Simulation summary

| crystal | symmetry | system | functional | remark | result | experimental value |
|---|---|---|---|---|---|---|
| SrZrPd4Si4 | P4mm | - | DFT (r2SCAN) | doubtful: it includes the strain energy of another functional's geometry | formation energy -0.72 eV/atom | - |
| CuMnRh2F12 | P-1 | - | DFT (r2SCAN) | not the ground state | maximum local spin moment 2.891 Bohr magnetons | - |
| KInBrI | R3m | external pressure of 1.5 GPa | hybrid DFT (HSE06) | - | calculated smallest valence-to-conduction band gap at the same k-point 3.186 eV | - |
| Mn2AuZn | P4/mmm | +1.12% shear strain between [001] and [110] | DFT-PBEsol | - | N(E) within ~0.4 eV of E_F 0.610 states/eV per atom; maximum local spin moment 3.488 Bohr magnetons; total energy per atom referenced to zero strain 0.491 meV per atom; τ_shear 0.973 GPa | - |
| W2Se3Te | P-6m2 | ordered P3m1 structure with 15% unlike-atom pairs | DFT (LDA) | doubtful: it includes the strain energy of another functional's geometry | energy relative to the P-3m1 ordering with 20% unlike pairs 0.486 meV per atom | - |
| InGaSeTe | R3m | +3% equibiaxial strain in (0001), other strain components zero | PBE+D3(BJ) | - | mean distance to the closest neighbouring atom 2.674 Å; distance from selenium to the closest atom in its first coordination shell 2.702 Å; longest Se bond length in the first coordination shell 2.702 Å | - |
| Na2H2SbCl | Pm | external pressure of 2 GPa | HSE06@PBE | - | calculated smallest valence-to-conduction band gap at the same k-point 1.571 eV | - |
| H2CdGeO4 | Pm | -1% (001) biaxial strain | DFT-PBEsol | - | lattice parameter a 4.531 Å; length of lattice vector b 3.003 Å; unit cell dimension c 5.186 Å; ρ 5.912 g/cm³; mean distance to the closest neighbouring atom 1.396 Å; longest Cd bond length in the first coordination shell 2.771 Å | - |
| InAl2P2As | P3m1 | - | PET-OMat-S (machine-learned potential) | - | bulk elastic modulus 68 GPa | - |
| AlCl3 | C2/m | +2.4% biaxial strain in the (001) plane | PBE+D3(BJ) | - | effective mass of electrons 0.54 mₑ | - |
| ZrTa2C3 | C2/m | - | PET-MAD-S 1.6 (machine-learned potential) | - | average volume per atom 11.7 Å³/atom | - |
| MnCo | Pm-3m | +3% biaxial strain in the (111) plane | DFT-PBEsol | - | lattice parameter a 2.851 Å; ρ 8.169 g/cm³; mean distance to the closest neighbouring atom 2.395 Å; distance from manganese to the closest atom in its first coordination shell 2.395 Å; longest Mn bond length in the first coordination shell 2.494 Å; strain component in the direction normal to (111) -1.555 % | - |
| Pd4GeSi | P-6m2 | external pressure of 6 GPa | DFT-PBEsol | - | N(E) within ~0.2 eV of E_F 0.447 states/eV per atom | - |
| monoclinic GaAlO3 | C2/m | +6.75% shear strain between [001] and [010] | PBE0@PBE | - | calculated smallest valence-to-conduction band gap at the same k-point 6.093 eV | GaAlO3 (alloy, R-3c): band gap = 6.45 eV (film, XPS energy-loss onset) |
| V2MnRu | P4/mmm | - | vdW-DF-cx | - | N(E) within ~0.2 eV of E_F 0.823 states/eV per atom; mean Fermi velocity ⟨v_F⟩ 2.975 10⁵ m/s | - |
| Pb3Ge5 | Cm | - | DFT-PBEsol | - | average distance from the Pb site to its 4 nearest neighbors 3.070 Å | - |
| SnSiO4 | Pmma | - | SevenNet-l3i5 (machine-learned potential) | - | frequency of the lowest Γ-point optical mode (negative values denote imaginary frequencies) -171.8 cm-1 | - |
| Al2InGa3N3As3 | P31m | - | DFT (r2SCAN) | - | ρ 5.255 g/cm³; mean distance to the closest neighbouring atom 2.103 Å; lattice parameter a 6.239 Å; unit cell dimension c 6.044 Å; average distance from the As site to its 4 nearest neighbors 2.395 Å | - |
| VAsO5 | P-1 | - | PBE+D3(BJ) | - | longest V bond length in the first coordination shell 1.563 Å | - |
| Sn3S2Se4 | P-3m1 | ordered P-3m1 structure with 17% unlike-atom pairs | TPSS | doubtful: it includes the strain energy of another functional's geometry | formation energy -0.41 eV/atom | - |
| 3R-MoS2 | R3m | +2.25% biaxial strain in the (0001) plane | MACE-MPA-0+D3(BJ) (machine-learned potential) | - | average volume per atom 18.2 Å³/atom | unstrained MoS2 (R3m): volume = 17.68 Å³/atom (diffraction) |
| wurtzite boron nitride | - | - | DFT (LDA) | without LO-TO splitting | highest-frequency Γ mode without LO–TO splitting 1133 cm-1 | BN (hexagonal, P63/mmc): highest zone-centre phonon = 1370 cm⁻¹ (Lorentz oscillator parameters from literature infrared data) |
| BaO2 (barium peroxide) | Pnma | - | DFT-PBEsol | - | average volume per atom 16.1 Å³/atom | BaO2 (I4/mmm): volume = 16.52 Å³/atom (diffraction) |
| Cs2CuAsBr6 | P4/mmm | at 3 GPa | DFT-PBEsol | - | average volume per atom 27.4 Å³/atom | - |
| Mg5ZnO6 | Cmmm | - | DFT (r2SCAN) | - | effective mass of electrons 0.35 mₑ | - |
| Nb2W2Mo | Cm | - | DFT (r2SCAN) | - | N(E) within ~0.2 eV of E_F 0.488 states/eV per atom | - |
| V2NbTa2C5 | Cm | applied [100]–[010] shear of +2.4% | PET-MAD-S 1.6 (machine-learned potential) | - | total energy per atom referenced to zero strain 3.999 meV per atom; τ_shear 5.232 GPa | - |
| chalcopyrite magnesium silicon nitride | I-42d | -2.25% [110] uniaxial strain | DFT-PBE | - | total energy per atom referenced to zero strain 3.549 meV per atom; longitudinal stress in uniaxial tension (+) or compression (−) -4.673 GPa | - |
| hexagonal LaCl3 | P63/m | -2.4% biaxial strain in the (0001) plane, other dimensions held | hybrid DFT (HSE06) | - | calculated smallest valence-to-conduction band gap at the same k-point 5.740 eV | unstrained LaCl3 (P63/m): band gap = 7.0 eV |
| NbSnS4 | P2/m | uniaxial strain ∥ [010]: -2.25%, transverse dimensions constant | PBE+D3(BJ) | - | mean distance to the closest neighbouring atom 2.487 Å; distance from sulfur to the closest atom in its first coordination shell 2.472 Å; longest S bond length in the first coordination shell 2.634 Å | - |
| Mg2Cd4S3Se3 | P3m1 | external pressure of 8 GPa | DFT-PBEsol | - | directionally averaged hole effective mass (harmonic mean) 0.386 mₑ | - |
| CSiO4 | Cmmm | - | DFT-PBEsol | - | frequency of the lowest Γ-point optical mode (negative values denote imaginary frequencies) -648.6 cm-1; mean electronic dielectric constant ε_∞ 5.226; long-wavelength index of refraction (isotropic average) 2.286 | - |